Ba2BiNbO6 in C2/m, no spin / HSE / formation energy per atom -2.50 eV/atom
ZnMg8N6 in P6_3/mcm / r²SCAN / BTE-calculated LTC along the a axis at 300 K using r2SCAN 6.09 W/mK / lattice contribution to the thermal conductivity along b at 300 K (Boltzmann transport, r2SCAN meta-GGA) 6.09 W/mK / κ_L along c at 300 K (r2SCAN-BTE) 8.66 W/mK / Λ_50 at 300 K (phonon BTE, r2SCAN) 44.8 nm / κ_L (avg., isotopically pure, 300 K, r2SCAN-BTE) 7.13 W/mK / four-phonon contribution to the total scattering rate of heat-carrying phonons at 300 K (BTE, r2SCAN) 4.1 %
Rh2O3(II)-type Cr2O3 / r2SCAN+U / volume 9.4 A^3/atom; vs observed: Cr2O3 (R-3c): volume = 9.64 Å³/atom (298 K, diffraction)
NbAl2LiN4 in P2/m / r2SCAN with spin-orbit coupling / E_inv (r2SCAN, negative for inverted bands) -0.18 eV
Sc3Gd5O12 in I2_12_12_1 / r²SCAN / ρ 6.49 g/cm³ / energy relative to competing phases 54 meV per atom / cohesive energy 7.04 eV/atom
Cs6TlGaSb4 in P-1, (101) surface / r²SCAN / surface energy per unit area 0.11 J/m2
Ge4Se3S in R3m / r2SCAN+rVV10 / formation energy per atom -0.19 eV/atom
Nb12Ge3Sb(211) slab in Fm-3 / r²SCAN / surface energy per unit area 2.00 J/m2
C49 TiSi2(101) slab / r2SCAN+rVV10 / surface energy per unit area 1.95 J/m2
Pd6Ti3CaSr2Sb6 in P3m1 / r²SCAN / Λ_50 at 300 K (phonon BTE, r2SCAN) 35.0 nm / four-phonon contribution to the total scattering rate of heat-carrying phonons at 300 K (BTE, r2SCAN) 6.0 %
BeSi4O9 in Cccm, temperature: 300 / r²SCAN / κ_L along c at 300 K (r2SCAN-BTE) 8.01 W/mK
PdCs2P2 in Cmcm / r2SCAN+rVV10 / ρ 4.63 g/cm³ / energy relative to competing phases -93 meV per atom / cohesive energy 3.29 eV/atom
CuLi3S8 in P2_12_12 / r²SCAN / computed electronic band gap 0.00 eV
wolframite-type VInO4 in P2/c / HSE / volume 10.9 A^3/atom; vs observed: VInO4 (Cmcm): volume = 13.53 Å³/atom (diffraction)
V4SrK2O12 in P4/nbm / r²SCAN / formation energy per atom -2.69 eV/atom
Ru2TiGe in P63/mmc / r2SCAN+rVV10 / ρ 8.90 g/cm³ / energy relative to competing phases 454 meV per atom / cohesive energy 5.92 eV/atom / density of states at the Fermi energy 1.05 per eV per atom
TiZrSc in P-6m2, start: r²SCAN / G₀W₀@r2SCAN / G0W0 quasiparticle lifetime of electrons 2 eV above the Fermi level 4.6 fs / G0W0 electron inelastic mean free path at 2 eV 0.8 nm / G0W0 quasiparticle lifetime of holes 2 eV below the Fermi level 2.0 fs / hole IMFP at 2 eV (G0W0) 0.6 nm / G0W0 electron inelastic mean free path at 5 eV 0.2 nm
CdBa11Te4O24 in I4_1/a, temperature: 300 / Boltzmann equation in r2SCAN+rVV10 / BTE-calculated mean phonon thermal conductivity κ_ph at 300 K using the r²SCAN functional 1.24 W/mK / κ_lat along the lowest-conductivity axis (T = 300 K, BTE, r²SCAN) 1.06 W/mK / max-to-min anisotropy ratio of the phonon thermal conductivity at 300 K from r²SCAN BTE calculations 1.26 / average frequency-normalised phonon broadening at 300 K from r2SCAN including dispersion interactions 2.7 % / off-diagonal share of the phonon thermal conductivity at 300 K (r2SCAN including dispersion interactions) 34 %
FeSrBa4Sb2O12 in I4/mmm / r2SCAN+U / K_0 125 GPa
InGa3O6 in R-3 / HSE / computed electronic band gap 3.90 eV; vs observed: (In0.25Ga0.75)2O3 (alloy): band gap = 4.55 eV (film)
MgB2C(110) slab in Amm2 / r²SCAN / WF 3.88 eV
Y3SnSe2 in P-3m1 / r²SCAN / volume 26.2 A^3/atom
AuCuO3 in Cc / r²SCAN / ρ 8.88 g/cm³ / energy relative to competing phases 62 meV per atom / cohesive energy 3.50 eV/atom
GaAgGe2AsP3 in P1 / r²SCAN / net spin moment 0.00 μB per atom